Calculated properties

## Ru2TiMg2 in I4/mmm, tetragonal
r²SCAN results
V/N: 16.0 Å^3/atom

## frankdicksonite (barium difluoride)
r²SCAN results
V/N: 19.8 Å^3/atom
measured: volume = 19.86 Å³/atom (diffraction)

## K4P2O6·4H2O in Cc, monoclinic
r²SCAN results
V/N: 12.1 Å^3/atom
measured: volume = 12.09 Å³/atom (100 K, diffraction)

## Ga13Co3K2 in Pmma, orthorhombic
r²SCAN+rVV10 results
V/N: 17.9 Å^3/atom

## Li15CuNi4(PO4)8 in P1
r²SCAN+U results
V/N: 10.9 Å^3/atom

## Hf3O3N2 in Cmcm, orthorhombic
r²SCANh results
V/N: 13.9 Å^3/atom

## K2Si2O5 (dipotassium disilicate) in I4/m, tetragonal
r²SCAN results
V/N: 16.8 Å^3/atom
measured: K2Si2O5 (Cc): volume = 15.15 Å³/atom (150 K, diffraction)

## PtRbCs3Te in P2_1/m, monoclinic
r²SCAN+rVV10 results
V/N: 42.7 Å^3/atom

## YLa3Cs4Se8 in R-3m, rhombohedral
r²SCAN results
V/N: 35.5 Å^3/atom

## Sr2SnO4 in Pbam
HSE06 results
V/N: 14.7 Å^3/atom

## Li4CaZn in Cmmm
r²SCAN results
V/N: 21.9 Å^3/atom

## Al2ScN3 in P-3m1, trigonal
r²SCANh results
V/N: 9.2 Å^3/atom

## Co2ThSi2 in I4/mmm, tetragonal
r²SCAN results
V/N: 15.7 Å^3/atom

## Fe3WB4 in Pm, monoclinic
r²SCAN results
V/N: 8.9 Å^3/atom

## CaSnTe2 in R-3m
r²SCAN+rVV10 results
V/N: 32.5 Å^3/atom

## Be4BPS4 in R3m, rhombohedral
r²SCAN results
V/N: 13.8 Å^3/atom

## Ni4ScSi in Cccm, orthorhombic
r²SCAN results
V/N: 12.5 Å^3/atom

## AlYCa in P6_3/mmc, hexagonal
r²SCAN results
V/N: 27.5 Å^3/atom

## Mn3Si (trimanganese silicide) in I-4, tetragonal
r²SCAN results
V/N: 13.8 Å^3/atom
measured: Mn3Si (Fm-3m): volume = 11.71 Å³/atom (diffraction)

## Ba2LaN2 in R-3m
r²SCAN+rVV10 results
V/N: 27.2 Å^3/atom

## ZnRu2Te in Fm-3m, cubic
r²SCAN results
V/N: 15.0 Å^3/atom

## CoMgP in Pnma, orthorhombic
r²SCAN results
V/N: 13.0 Å^3/atom

## Cu2Sr8Li2NaSi4Cl5 in R-3m, rhombohedral
r²SCAN+rVV10 results
V/N: 25.6 Å^3/atom

## Hf4SeS in P4mm, tetragonal
r²SCAN results
V/N: 20.0 Å^3/atom

## CsPd2AlGe in P4/nmm
r²SCAN+rVV10 results
V/N: 22.6 Å^3/atom

## Sn3NiBa2 in P-62m, hexagonal
r²SCAN results
V/N: 33.8 Å^3/atom

## SnCdAg2Se2S2 in Pc, monoclinic
r²SCAN+rVV10 results
V/N: 25.8 Å^3/atom

## Bi3YO6 in R-3, rhombohedral
HSE06 results
V/N: 17.6 Å^3/atom

## Au3SrRb in Cmcm, orthorhombic
r²SCAN results
V/N: 29.2 Å^3/atom

## Au2BaO4 in Cmmm, orthorhombic
r²SCAN results
V/N: 17.6 Å^3/atom
measured: Au2BaO4 (I41/a): volume = 15.14 Å³/atom (diffraction)

## V5B12 in R-3m
r²SCAN results
V/N: 8.0 Å^3/atom

## GdGa in Cmcm
r²SCAN results
V/N: 24.4 Å^3/atom